Within HSE, LaCN2Cl [P21/m] (+4.5% biaxial strain in the (001) plane) is found to have a calculated band gap of 4.6 eV.
Within HSE06@PBE, AgHSSr [P4/nmm, No. 129] is found to have a calculated band gap of 2.4 eV.
Within GGA-PBE, GeNi2Pt2Si3 [Pm, No. 6] (uniaxial [001] strain of +2.4%) is found to have a calculated band gap of 0.0 eV.
ScLuSe3 [R-3c] was studied in GGA-PBEsol, where its calculated band gap equals 1.0 eV.
Within DFT-LDA, SSeTi [P3m1, No. 156] (constrained to the HfSSe lattice) (remark: doubtful: the gap is so narrow that the bands may be crossed or inverted) is found to have a calculated band gap of 0.1 eV.
Within GGA-PBEsol, Al3AsPSb [P3m1, No. 156] (-4.5% biaxial strain parallel to (0001)) is found to have a calculated band gap of 0.0 eV.
Within HSE, As2Ga7P5 [R3m, No. 160] (-1.5% biaxial strain parallel to (10-10)) is found to have a calculated band gap of 1.9 eV.
In2Ga2AlP5 [C2] (Imm2 order) was studied in HSE, where its calculated band gap equals 2.1 eV.
Within rSCAN, a sheet of Hf2SSe4Te3Zr2 is found to have a calculated band gap of 0.3 eV.
AlAsGa2P2 [Imm2, No. 44] was studied in GGA-PBE, where its calculated band gap equals 1.4 eV.
Within r²SCAN, Sn5SiGe6 [P31m] is found to have a calculated band gap of 0.0 eV.
HfZrNbN3 [Imm2] was studied in WC, where its calculated band gap equals 0.0 eV.
vacancy-ordered double perovskite Cl6Cs2Hf (+3% biaxial strain parallel to (110)) was studied in r²SCAN, where its calculated band gap equals 4.4 eV. Experiment gives unstrained Cl6Cs2Hf (Fm-3m) an optical gap of 5.6 eV (powder, photoluminescence excitation maximum of the intrinsic 375 nm emission).
W5Ge3 [P63/mcm] (-1% biaxial strain in the (10-10) plane) was studied in GGA-PBEsol, where its calculated band gap equals 0.0 eV.
Within r²SCAN, VZr [Pm-3m, No. 221] is found to have a calculated band gap of 0.0 eV.
Within GGA-PBEsol, Ag3Al3Ni2 [P4mm, No. 99] is found to have a calculated band gap of 0.0 eV.
Al5InN6 [P3m1, No. 156] was studied in DFT-LDA, where its calculated band gap equals 1.5 eV.
ClCsF2Tl [Imm2, No. 44] was studied in HSE06@PBE, where its calculated band gap equals 3.4 eV.
Within GGA-PBEsol, Ga2Nb3Ta3 [Pmm2, No. 25] (uniaxial [100] strain of -3%) is found to have a calculated band gap of 0.0 eV.
Within r2SCAN+rVV10, HfPt3Se8 [C2/m, No. 12] is found to have a calculated band gap of 0.7 eV.
Within GGA-PBE, AlCo2Ru [Fm-3m, No. 225] is found to have a calculated band gap of 0.0 eV.
Within GGA-PBE, alpha-NiS [P63/mmc] (-0.75% uniaxial strain along [1-100]) is found to have a calculated band gap of 0.0 eV. In experiments on unstrained NiS (hexagonal NiAs-type, low-temperature phase, P63/mmc), the band gap is 0.15 eV (single crystal, optical reflectivity).
Ge4Si3Sn [R3m, No. 160] was studied in GGA-PBEsol, where its calculated band gap equals 0.0 eV.
Within GGA-PBEsol, AlBBaF2O3 [P-62c, No. 190] (uniaxial [0001] strain of +1.5%, laterally clamped) is found to have a calculated band gap of 6.2 eV. Experimentally, unstrained AlBBaF2O3 (P-62c) has an optical gap of 7.52 eV (UV absorption edge).
A sheet of MoTe2 (under an in-plane biaxial strain of -1%) was studied in HSE, where its calculated band gap equals 1.7 eV.
Within PBE0, Al3N8Sc5 [R-3m, No. 166] (under 8 GPa pressure) is found to have a calculated band gap of 2.1 eV.
BaS [P63/mmc, No. 194] was studied in GW (G0W0 from PBEsol), where its calculated band gap equals 3.7 eV. When BaS (Fm-3m) is measured, the band gap is 4.0 eV.
Within PBE0, 2H-GeSi is found to have a calculated band gap of 1.7 eV. Experimentally, Si0.5Ge0.5 (alloy, amorphous) has an optical gap of 1.43 eV (film, hydrogenated a-Si,Ge:H, about 50 at.% Ge, magnetron sputtered, Tauc plot).
Within HSE, AlGa6O12Sc [P1, No. 1] is found to have a calculated band gap of 4.2 eV.
Within HSE, GeSb2Se4 [I-4m2, No. 119] (under 1.5 GPa pressure) (remark: doubtful: the step to a band edge, which was taken from another method's bands, may not hold here) is found to have a calculated band gap of 0.0 eV.
A sheet of GeSe (+1.5% biaxial strain in its plane) was studied in HSEsol, where its calculated band gap equals 1.1 eV.
AsSb [R3m, No. 160] ([11-20], [0001] shear strain component = +3%) was studied in GGA-PBEsol, where its calculated band gap equals 0.0 eV. Measurements on unstrained AsSb (R3m) find a band gap of 0 eV (metallic, no gap).